Simulation summary

Compound & Space group & lab value & Method & E_form [eV per atom] \\
\hline
double perovskite Cs2AgInBr6 & Fm-3m & - & r²SCAN+rVV10 & -1.38 \\
LaMg3Cu & P21/m & - & DFT (r2SCAN) & -0.10 \\
tetragonal Al4 Au3 Ga1 La2 & P-4m2 & - & DFT (r2SCAN) & -0.80 \\
NaMnFeS3 & P21/m & - & DFT (r2SCAN) & -0.94 \\
orthorhombic Au5 Ga1 Y6 & Immm & - & DFT (r2SCAN) & -0.87 \\
Y12Co6Pd & Im-3 & - & DFT (r2SCAN) & -0.11 \\
orthorhombic Au5 Sn2 Sr1 & Immm & - & DFT (r2SCAN) & -0.37 \\
Sr2PdZn2P3 & P63/mmc & - & DFT (r2SCAN) & -0.94 \\
NiTi3Sn2(PO4)6 & R3 & - & r²SCAN+U & -2.56 \\
Cs2MnICl6 & I4/mmm & - & r²SCAN+U+rVV10 & -1.48 \\
tetragonal In1 Pd2 Pt9 & P4/mmm & - & DFT (r2SCAN) & -0.17 \\
cubic K2 S1 & Fm-3m & formation enthalpy -380.6 kJ/mol (powder, 298.15 K, National Bureau of Standards selected value from evaluated thermochemical measurements) & r²SCAN+rVV10 & -1.27 \\
monoclinic Ag1 Cl6 Hg1 Rb2 & P21/c & - & r²SCAN+rVV10 & -1.39 \\
cubic Cu3 Hf4 O12 Sr1 & Im-3 & - & DFT (r2SCAN) & -2.80 \\
monoclinic Ag1 Na4 O8 Tl3 & C2/m & - & DFT (r2SCAN) & -1.08 \\
monoclinic Cs2 Er2 Pu1 S6 & C2/m & - & r²SCAN+rVV10 & -2.08 \\
tetragonal Mn1 Ni1 P2 Sc1 & I-4m2 & - & DFT (r2SCAN) & -0.89 \\
Co2In9 & P21/c & - & DFT (r2SCAN) & 0.03 \\
cubic Pd3 Sb4 U3 & I-43d & - & DFT (r2SCAN) & -0.74 \\
rhombohedral Cl6 In2 Na1 U1 & R3 & - & r²SCAN+U & -1.69 \\
tetragonal In3 Ir1 Y4 & P4/mmm & - & DFT (r2SCAN) & -0.69 \\
tetragonal Au1 Cs2 F6 & I4/mmm & - & DFT (r2SCAN) & -2.07 \\
Ag2SbTe & Amm2 & - & DFT (r2SCAN) & 0.06 \\
monoclinic Ag3 Ca3 Pd1 & C2/m & - & DFT (r2SCAN) & -0.38 \\